DFT results

When In6AlAs5Sb2 in Cm (+1% uniaxial strain along [010]) is calculated with PBEsol, the mean atomic volume is 29 Å³ per atom.

When Pd2Ni2GeSi3 in Pm (-0.5% biaxial strain in the (001) plane) is calculated with PBE, the average DOS within approximately ±0.2 eV of the Fermi level is 0.346 states/eV per atom, the energy difference ΔE with respect to the unstrained lattice is 0.525 meV atom⁻¹ and the average in-plane normal stress (+ tensile, − compressive) is -1.067 GPa.

We ran PBE+D3(BJ) on ordered Hf0.5Ti0.5I4 in C2 and found that its ρ is 5.490 g/cm3, its average nearest-neighbor distance ⟨dNN⟩ is 2.708 Å, its unit cell dimension a is 13.30 Å, its lattice parameter b is 8.151 Å, its length of lattice vector c is 6.926 Å and its conventional unit-cell parameter β is 90.47 degrees.

We ran MACE-MPA-0 (machine-learned potential) on AuCuSn2 in P-3m1 and found that its C44 is 22.47 GPa.

We ran PBE on Rb6ScAlO6 in Cm and found that its formation energy per atom is -2.0 eV atom⁻¹.

We ran MACE-MPA-0 (machine-learned potential) on K2NiF4-type calcium orthogermanate in I4/mmm and found that its formation energy per atom is -2.6 eV atom⁻¹.

When NaTi2CP in P4mm is calculated with MACE-MPA-0 (machine-learned potential), the formation energy per atom is -0.4 eV atom⁻¹.

Measurements on SrTiO3 (Pm-3m) find a smallest direct gap of 3.75 eV (cubic perovskite). When cubic strontium titanate is calculated with r2SCAN, the calculated Eg (direct) is 2.671 eV.

When ordered Ge0.4Si0.6 in C2/m is calculated with r2SCAN, the directionally averaged hole effective mass (harmonic mean) is 0.174 m₀.

In experiments on Ga1.5Al0.5O3 (alloy, monoclinic beta, C2/m), the band gap is 5.15 eV (film, XPS energy loss onset). When ordered Ga1.5Al0.5O3 in R3 is calculated with PBEsol, the calculated Eg (direct) is 3.500 eV.

When Ge2C3 in R-3m (at 4.5 GPa) is calculated with rVV10, the relative change in volume ΔV/V0 is -4.218 %.

We ran PBE on HfMoS4 in P-4m2 (on the lattice of HfZrS4) and found that its maximum local spin moment is 1.821 Bohr magnetons.

We ran PBEsol+D3(BJ) on Mg2Hg3STe4 in Cm (remark: doubtful: it includes the strain energy of another functional's geometry) and found that its formation energy per atom is -0.4 eV atom⁻¹.

We ran PBEsol on Zr2VRu3Si3 in Amm2 (-1.5% uniaxial strain along [100]) and found that its average DOS within approximately ±0.2 eV of the Fermi level is 0.693 states/eV per atom, its spin polarisation near the Fermi level is 4.81 %, its energy difference ΔE with respect to the unstrained lattice is 1.653 meV atom⁻¹ and its uniaxial normal stress (compression negative) is -2.212 GPa.

In experiments on Ba (Im-3m), the shear modulus is 4.86 GPa (A2, 298 K), the Young's modulus is 12.7 GPa (bcc), the C11 is 12.6 GPa (single crystal), the C12 is 8 GPa (single crystal) and the C44 is 9.5 GPa (single crystal). We ran WC on barium in Im-3m and found that its average DOS within approximately ±0.2 eV of the Fermi level is 1.220 states/eV per atom, its G_VRH is 6.45 GPa, its polycrystalline Young's modulus (Hill) is 15.75 GPa, its C11 is 13.02 GPa, its C12 is 7.59 GPa and its C44 is 11.36 GPa.

When Nb2Mo2S7Se in P3m1 is calculated with GFN1-xTB (tight binding), the calculated energy band gap is 0.0 eV.

We ran PBEsol on an ultrathin sheet of CuGaBr4 (+2% biaxial strain in its plane) and found that its energy difference ΔE with respect to the unstrained lattice is 4.660 meV atom⁻¹ and its average in-plane stress σ2D (+ tensile, − compressive) is 0.937 N/m.

When PbCdTe2 in R-3m (+2.4% uniaxial strain along [0001], other dimensions held) is calculated with r2SCAN, the average nearest-neighbor distance ⟨dNN⟩ is 3.134 Å, the smallest first-neighbour distance of tellurium is 3.086 Å and the longest Te–neighbour distance in the first coordination sphere is 3.278 Å.

Experiment gives PbSnO3 (Fd-3m) a band gap of 2.8 eV (powder, UV-vis diffuse reflectance). When lead metastannate in R32 is calculated with HSE06@PBE, the calculated Eg (direct) is 2.521 eV.

When La2PbHfO6 in R-3 (at 8 GPa) is calculated with r2SCAN, the conduction-band effective mass is 1.29 m₀.

We ran PBE on CsCl-type LiAu in Pm-3m (+1.2% shear strain between [001] and [110]) and found that its average DOS within approximately ±0.2 eV of the Fermi level is 0.238 states/eV per atom, its Fermi-surface average of vF is 11.12 10⁵ m/s, its energy difference ΔE with respect to the unstrained lattice is 0.243 meV atom⁻¹ and its shear stress is 0.471 GPa.

We ran LDA on Zr3Nb2N5 in R-3m and found that its average DOS within approximately ±0.2 eV of the Fermi level is 0.384 states/eV per atom.

We ran r2SCAN on ordered Zr0.5Ti0.5Si0.5Ge0.5 in Pmm2 and found that its unit cell dimension a is 3.818 Å, its lattice parameter b is 7.462 Å, its length of lattice vector c is 4.819 Å, its ρ is 5.800 g/cm3 and its average nearest-neighbor distance ⟨dNN⟩ is 2.635 Å.

We ran PBE on RuTaO4 in Cmmm (at 5 GPa) and found that its mean atomic volume is 11 Å³ per atom.